Calculated properties

Crystal & Space group & System & experiment & Theory & Remark & Result \\
\hline
Hf3Si2 & P4/mbm & - & a = 7 Å (U3Si2 type) & B3LYP & - & cell parameter a 7.053 Å; unit cell dimension c 3.722 Å \\
Na7Co2O6 & C2/c & - & - & r2SCANh & - & E_f -1.46 eV per atom \\
B2 YMg & Pm-3m & - & formation enthalpy = -25.2 kJ/mol, or -0.1306 eV/atom (powder) & rev-vdW-DF2 & - & E_f -0.10 eV per atom \\
antifluorite sodium sulphide & - & - & volume = 23.39 Å³/atom (diffraction) & optB88-vdW & - & volume 23.0 A^3/atom \\
EuBiW2O9 & Pnma & - & - & BLYP & - & spin magnetic moment of Eu 6.00 μ_B \\
indium(I) iodide & Cmcm, no. 63 & - & volume = 37.35 Å³/atom (diffraction) & r²SCAN & - & volume 37.8 A^3/atom \\
cubic Y2O3 & Ia-3 & - & formation enthalpy = -1906 kJ/mol (298 K) & r2SCAN0 & - & E_f -3.92 eV per atom \\
δ′-LiAl3 & Pm-3m & - & - & B3LYP & - & second-order elastic constant C33 139 GPa; second-order elastic constant C44 24.3 GPa; second-order elastic constant C66 24.3 GPa \\
K3Nb2AsSe11 & Cc, no. 9 & - & volume = 27.76 Å³/atom (diffraction) & r²SCAN & - & volume 28.9 A^3/atom \\
L12 ScPt3 & Pm-3m & - & formation enthalpy = -380 kJ/mol, or -0.98 eV/atom & r2SCANh & - & E_f -1.17 eV per atom \\
rocksalt lead(II) selenide & - & - & shear modulus = 25.4 GPa, Young's modulus = 65.2 GPa (300 K, from measured sound speeds, ultrasonic pulse-echo), Poisson's ratio = 0.29 (300 K, ultrasonic pulse-echo), C11 = 123.7 GPa (rock salt, 298 K), C12 = 19 GPa (cubic) & vdW-DF2 & - & isotropic shear modulus 23.8 GPa; isotropic modulus of elasticity E 59.7 GPa; isotropic Poisson ratio ν 0.253; second-order elastic constant C11 96.1 GPa; second-order elastic constant C12 12.4 GPa; second-order elastic constant C13 12.4 GPa \\
K3SmAs2S8 & C2/c, no. 15 & - & - & MS2 & - & E_f -1.04 eV per atom \\
Zn2Te3O8 & C2/c & - & - & revPBE & it relaxed far from the starting structure & computed min. direct gap 3.43 eV \\
monoclinic gallium(II) telluride & - & - & a = 17.404, b = 4.077, c = 10.456 Å (on the paper's own axes) & r²SCAN & - & cell parameter a 18.209 Å; unit cell dimension c 10.810 Å; angle β between lattice vectors a and c 107.36 degrees \\
α-quartz-type gallium orthoarsenate & P3_121, no. 152 & - & C33 = 103.5 GPa (single crystal, Brillouin spectroscopy), C44 = 30.7 GPa (single crystal, Brillouin spectroscopy), C66 = 19.1 GPa (by Brillouin spectroscopy, on a single crystal) & SCAN & - & second-order elastic constant C33 105 GPa; second-order elastic constant C44 27.5 GPa; second-order elastic constant C66 15.8 GPa \\
Rb3Ti3O(PO4)3(P2O7) & Pca21 & - & - & MS2 & - & volume 13.9 A^3/atom \\
Na2MoO4 & Fd-3m & - & volume = 13.50 Å³/atom (298 K, diffraction) & HSEsol & - & volume 13.1 A^3/atom \\
palladium ditelluride & P-3m1, no. 164 & - & a = 4.03, c = 5.12 Å & optB88-vdW & - & cell parameter a 4.099 Å; unit cell dimension c 5.237 Å \\
chalcopyrite zinc tin arsenide & - & - & volume = 25.04 Å³/atom (diffraction) & r2SCANh & - & volume 25.1 A^3/atom \\
BaLa2In2Se7 & Pbam, no. 55 & - & - & SCAN & - & cell parameter a 12.217 Å; lattice parameter b 13.032 Å; unit cell dimension c 4.215 Å \\
chalcopyrite copper gallium disulfide & I-42d, no. 122 & on the r2SCAN structure & band gap = 2.53 eV & r2SCANh & - & computed min. direct gap 1.98 eV \\
phosphoric acid & P2_1/c, no. 14 & - & formation enthalpy = -1279 kJ/mol (298.15 K) & vdW-DF-cx & - & E_f -1.54 eV per atom \\
Gd3Ga5O12 & Ia-3d & - & a = 12.383 Å (garnet, single crystal, Czochralski-grown, slightly contaminated during growth) & BLYP & - & cell parameter a 12.636 Å \\
rhombohedral cesium germanium tribromide & R3m, no. 160 & - & a = 7.899, c = 9.998 Å (powder X-ray diffraction) & RPBE & it relaxed far from the starting structure & cell parameter a 8.248 Å; unit cell dimension c 12.786 Å \\